First-principles data

rhombohedral MoWN in R3m, rhombohedral (under 6 GPa) was studied in r2SCAN meta-GGA, where its density of states N(E) averaged over approximately E_F ± 0.2 eV equals 0.518 states/eV per atom and its avg. Fermi velocity v_F equals 4.062 10⁵ m/s.
Within MACE-MPA-0 (machine-learned potential), rhombohedral AlInMgO4 in R3m, rhombohedral (uniaxial ε_[1-100] = +2%, ε_⊥ = 0) is found to have an elastic strain energy of 3.298 meV/atom and a uniaxial stress (tension positive) of 4.499 GPa.
Within PBE+D3, rhombohedral KIO3 (R3m starting geometry) is found to have an average volume per atom of 18 A^3/atom. Experimentally, KIO3 (P1) has a volume of 17.76 Å³/atom (diffraction).
Within PET-MAD-S 1.6 (machine-learned potential), rhombohedral Al7P6As in R3m, rhombohedral is found to have an enthalpy of formation of -0.7 eV per atom.
Within DFT-LDA, hexagonal K2Cs in P63/mmc, hexagonal (under biaxial strain of -3% in the (0001) plane, other dimensions fixed) is found to have a density of states N(E) averaged over approximately E_F ± 0.4 eV of 0.821 states/eV per atom and a mean in-plane stress σ_∥ (positive = tensile) of -0.323 GPa.
Within HSE06@PBE, ZnInAlS4 in I-4 is found to have a calculated smallest direct gap of 3.402 eV.
tetragonal CuNd2O4 in I4/mmm, tetragonal (uniaxially strained by -0.75% along [001]) was studied in DFT-LDA, where its a equals 3.860 angstrom, its c-axis lattice parameter equals 11.51 angstrom, its volumetric mass density equals 8.052 g/cm³, its mean nearest-neighbour distance equals 2.128 angstrom, its distance from copper to the closest atom in its first coordination shell equals 1.930 angstrom and its maximum first-shell bond length around copper equals 1.930 angstrom. Measurements on unstrained CuNd2O4 (T' (214-T'), I4/mmm) find a = 3.9, c = 12.2 Å (approximate, rounded value). Measurements on unstrained CuNd2O4 (tetragonal, I4/mmm) find a density of 7.3 g/cm³.
Within revPBE, tetragonal SnTiPb2O6 in I4mm, tetragonal ((001) in-plane biaxial strain of +0.5%) is found to have an orientationally averaged effective hole mass (harmonic average) of 0.792 mₑ, an elastic strain energy of 0.399 meV/atom and a mean in-plane stress σ_∥ (positive = tensile) of 0.800 GPa.
W3TiS7Se in P3m1 was studied in PBE+D3(BJ), where its volumetric mass density equals 7.005 g/cm³, its mean nearest-neighbour distance equals 2.420 angstrom, its a equals 3.200 angstrom, its c-axis lattice parameter equals 24.13 angstrom and its mean Ti-site bond distance (CN = 6) equals 2.401 angstrom.
cubic perovskite BiAlO3 (under 5 GPa) was studied in r2SCAN meta-GGA, where its calculated smallest direct gap equals 2.459 eV.
Within WC, Cd6S2Se3Te in P3m1 is found to have an average volume per atom of 28 A^3/atom.
Cd2SnS2Se in P3m1 was studied in PET-OMAD-S (machine-learned potential), where its lowest zone-centre optic mode frequency (negative when imaginary) equals 40.39 1/cm.